First-principles data

| crystal | symmetry | system | method | remark | result | experimental value |
|---|---|---|---|---|---|---|
| Ge2 Si3 | I41 | neutral Li in an interstitial position (Li_i), 40-site supercell | hybrid DFT (HSE06) | - | calculated widest gap near the Fermi level 1.006 eV; calculated gap between filled and empty levels 0.000 eV | - |
| Ge1 O5 Y2 | C2/c | Se dopant on a Ge site (Se_Ge), 1 out of 4 | TM | - | calculated widest gap near the Fermi level 3.330 eV; calculated gap between filled and empty levels 3.330 eV | - |
| β-In2S3 | - | - | DD-RSH-CAM | - | calculated widest gap near the Fermi level 2.051 eV; calculated gap between filled and empty levels 2.051 eV | band gap 2.1 eV (β, indirect) |
| B1 S3 Tl3 | P21/m | - | hybrid DFT (HSE06) | - | calculated widest gap near the Fermi level 1.559 eV; calculated gap between filled and empty levels 1.559 eV | - |
| Ir2 K3 O6 | R-3 | Ba dopant on a K site (Ba_K), 1 out of 12 | hybrid DFT (HSE06) | - | calculated widest gap near the Fermi level 1.099 eV; calculated gap between filled and empty levels 1.099 eV; net spin moment of the cell 1 μB; largest spin moment on one atom 0.833 μB | - |
| Al1 As1 B5 P5 | Pm | neutral vacant P site (Va_P) (site 3 of 5), 24-site supercell | revTPSS | doubtful: the cell, or its vacuum, may be too small for this result | calculated widest gap near the Fermi level 0.405 eV | - |
| Ba3 Fe2 O9 Ti1 | P-3m1 | neutral vacant Fe site (Va_Fe), 30-site supercell | SCAN+rVV10 | - | calculated widest gap near the Fermi level 0.252 eV; calculated gap between filled and empty levels 0.000 eV | - |
| Cd1 S1 Se1 Zn1 | Pm | Bi dopant on a S site (Bi_S) (site 1 of 4), 12.5% Bi-doped | hybrid DFT (HSE06) | doubtful: a missing or small moment may come from starting with too little spin, or none | calculated widest gap near the Fermi level 0.561 eV; calculated gap between filled and empty levels 0.000 eV; net spin moment of the cell 0.000 μB; largest spin moment on one atom 0.000 μB | Cd0.5Zn0.5S0.5Se0.5 (wurtzite, P63mc): band gap 2.45 eV (film, 300 K, optical transmission) |
| Cd2 Hg1 Se3 | R3 | - | hybrid DFT (HSE06) | - | calculated widest gap near the Fermi level 0.897 eV; calculated gap between filled and empty levels 0.897 eV | - |
| chalcopyrite-type CuPN2 | - | W dopant on a Cu site (W_Cu), 1 out of 8 | AM05 | doubtful | calculated widest gap near the Fermi level 1.040 eV | - |
| Cd3 Hg1 S8 Zn4 | Pm | Al dopant on a Cd site (Al_Cd) (site 3 of 3), 1 out of 6 | hybrid DFT (HSE06) | - | calculated widest gap near the Fermi level 2.078 eV; calculated gap between filled and empty levels 0.000 eV | - |
| Cd4 Se3 Te1 | Pm | - | hybrid DFT (HSE06) | - | calculated widest gap near the Fermi level 1.223 eV; calculated gap between filled and empty levels 1.223 eV | - |